cubic GeS in Fm-3m by r²SCAN+rVV10 -> average volume per atom 19.4 Å^3/atom [experimental value: GeS (Pnma): volume 20.48 Å³/atom (diffraction)]
cubic Rh in Fm-3m by DFT (r2SCAN) -> average volume per atom 13.8 Å^3/atom [experimental value: volume 13.75 Å³/atom (diffraction)]